{"formula": "ordered Mg0.5Zn0.5Se", "sg": "R3m, rhombohedral", "xc": "LDA", "remark": "doubtful: it includes the strain energy of another functional's geometry", "formation energy per atom [eV per atom]": -0.90}
{"formula": "rock-salt InN", "sg": "Fm-3m, cubic", "case": "(001) facet, 9.3 Å film", "xc": "PBEsol", "remark": "doubtful", "E_vac − EF [eV]": 4.31}
{"formula": "AlCo2Rh", "sg": "Pmmm, orthorhombic", "case": "(110) facet, 4.2 Å film", "xc": "PBEsol", "E_vac − EF [eV]": 4.91}
{"formula": "GaS", "case": "S-site As (As_S) in a sheet, 1 in 18", "xc": "MACE-MPA-0 (machine-learned potential)", "substitutional energy [eV]": 1.56}
{"formula": "CrB-type CaSi", "case": "(100) facet, 9.0 Å film", "xc": "LDA", "remark": "doubtful: it includes the strain energy of another functional's geometry", "γ_surf [J/m2]": 1.18}
{"formula": "antiferrodistortive O3SrTi", "xc": "PBEsol", "unit-cell edge length a [Å]": 5.489, "c-axis length [Å]": 7.814, "crystallographic density Dx [g/cm^3]": 5.176, "mean NN distance [Å]": 2.085, "minimum atomic pair distance r_min [Å]": 1.951, "observed": "a = 5.511, c = 7.796 Å (diffraction); O3SrTi (isometric, Pm-3m): density 5.13 g/cm³ (single crystal)"}
{"formula": "AlAsGaSb", "sg": "R3m, rhombohedral", "case": "(11-20) facet, 4.1 Å film", "xc": "PBE", "IP [eV]": 5.16}
{"formula": "ε-Ti2N", "sg": "P42/mnm", "case": "(001) surface, 7.5 Å film", "xc": "revPBE", "γ_surf [J/m2]": 2.65}
{"formula": "AlGa2Li3S6", "sg": "C2, monoclinic", "xc": "r2SCAN+D3(BJ)-ATM", "mean electronic dielectric constant ε∞": 5.050}
{"formula": "CoFe", "sg": "Cmmm, orthorhombic", "case": "(010) facet, 11.9 Å film", "xc": "PBEsol", "mean NN distance [Å]": 2.390, "extent of the slab's atomic coordinates along the surface normal [Å]": 10.04, "minimum atomic pair distance r_min [Å]": 2.347}
{"formula": "GeBiSbTe3Se", "case": "sheet", "xc": "PBE", "electron affinity (EA) [eV]": 4.33}
{"formula": "Bi2O2Se", "sg": "I4/mmm, tetragonal", "case": "(101) facet, 3.7 Å film", "xc": "LDA", "IP [eV]": 5.46, "observed": "Bi2O2Se (I4/mmm): ionisation energy 5.1 eV (n-type, valence band level)"}
{"formula": "rock-salt LiCl", "sg": "Fm-3m", "case": "(110) surface, 7.2 Å film", "xc": "optB88-vdW", "electron affinity (EA) [eV]": 1.57}
{"formula": "Cu2Pt", "sg": "I4/mmm, tetragonal", "case": "(100) facet, 6.9 Å film", "xc": "PBE", "remark": "doubtful: it includes the strain energy of another functional's geometry", "γ_surf [J/m2]": 1.64}
{"formula": "CaGe2Ni2", "sg": "I4/mmm, tetragonal", "case": "(100) facet, 4.0 Å film", "xc": "PBEsol", "E_vac − EF [eV]": 4.00}
{"formula": "GaAl5As6", "sg": "Cm", "case": "neutral As vacancy (site 4 of 6), 36-atom cell, from the pure elements", "xc": "PET-OMat-S (machine-learned potential)", "defect formation energy [eV]": 3.38}